Compound  Space group  System  Theory  Remark  Result  experiment
LiCd2GaTe4  I-4  -  PBEsol  -  electron effective mass 0.11 electron masses  -
rhombohedral Hf2Nb2WC5  R3m  +0.8% biaxial strain in the (0001) plane  HSE06  -  calculated band gap 0.0 eV  -
monoclinic HfSnPtTe6  Cm  -  HSE06  -  calculated band gap 0.5 eV  -
monoclinic Co4Cu3Al  Cm  -  EAM (force field)  -  bulk modulus 110 GPa  -
Ba4As2S  Fd-3m  -  r2SCAN-L  -  volume 44 Å³ per atom  -
C7H3ClN2O2  P-1  +2.25% biaxial strain in the (001) plane  HSE06+D3  -  lattice constant a 7.351 Å; lattice constant b 7.900 Å; lattice constant c 7.712 Å; density 1.545 g/cm³; mean distance to the nearest neighbour 1.222 Å; shortest distance from H to its first shell of neighbours 1.081 Å  C7H3ClN2O2 (P-1): a = 7.226, b = 7.761, c = 7.797 Å (single crystal, 294 K, single-crystal X-ray diffraction, on the paper's own axes)
monoclinic Nb2NiBi  P21/m  -0.5% biaxial strain in the (010) plane  r2SCAN  -  longest distance from Ni to its first shell of neighbours 2.652 Å; strain normal to the (010) plane 0.638 %  -
Ni5Si  Pmmn  no spin  HSE06  -  calculated band gap 0.0 eV  -
rhombohedral InB4P4Sb  R3m  -  PBEsol  -  volume 15 Å³ per atom  -
hexagonal Ti2GaN  P63/mmc  +2.25% uniaxial strain along [0001]  PET-OMat-S (machine-learned potential)  -  volume 13 Å³ per atom  -
orthorhombic Al5As3Se3  Pmm2  at 0.5 GPa  PBEsol  -  calculated smallest direct gap 1.101 eV  -
Ba2HfO4  I4/mmm  at 15 GPa  MACE-MPA-0+D3(BJ) (machine-learned potential)  -  bulk modulus 183 GPa  -
monoclinic In3Al2GaN5As  Cm  -1% uniaxial strain along [010]  MVS  -  density of states within about 0.4 eV of the Fermi level 0.070 states/eV per atom  -
monoclinic Pb2GeTe4  P21/m  -  r2SCAN  -  formation energy -0.2 eV per atom  -
cubic Ag2HfSO6  Fm-3m  at 5 GPa  PBEsol  -  volume 10 Å³ per atom  -
monoclinic Sn2HgZnS4  Cm  -  WC  -  calculated band gap 0.4 eV  -
tetragonal Fe2CrCSn  P4/mmm  +2% biaxial strain in the (001) plane, other dimensions held  PBEsol+DMFT  -  calculated band gap 0.0 eV  -
Cu3P  Pm-3m  -  HSE06  -  density 4.304 g/cm³; mean distance to the nearest neighbour 2.203 Å; lattice constant a 4.406 Å; mean distance from the P site to its 6 nearest neighbours 2.203 Å  Cu3P (P63cm): density = 7.15 g/cm³
Ba2Al2O5  P4/mmm  -  MACE-MPA-0 (machine-learned potential)  -  shear modulus (Hill average) 73.76 GPa; Young's modulus (Hill average) 185.4 GPa; elastic constant C11 186.3 GPa; elastic constant C12 132.0 GPa; elastic constant C13 66.65 GPa; elastic constant C33 239.8 GPa  -
tetragonal CdSiN2  I-42d  +1.2% biaxial strain in the (001) plane  PBEsol  -  calculated band gap 1.8 eV  -
hexagonal HfPt6Ge6  P6/mmm  on the lattice of HfCo6Ge6  r2SCAN  doubtful  density of states within about 0.4 eV of the Fermi level 0.373 states/eV per atom  -
quaternary Heusler MnFeCoGa  -  +1.5% biaxial strain in the (001) plane, other dimensions held  PBEsol  -  magnetic moment 0.8 μB per atom  unstrained MnFeCoGa (F-43m): saturation moment per atom = 0.8 μB (5 K, SQUID magnetometry)
tetragonal La4Cu4O4SSe3  P4mm  +0.8% uniaxial strain along [110]  PBEsol  -  calculated smallest direct gap 1.452 eV  -
Pt6AlIn  I4/mmm  -  PBEsol  -  density of states within about 0.4 eV of the Fermi level 0.627 states/eV per atom  -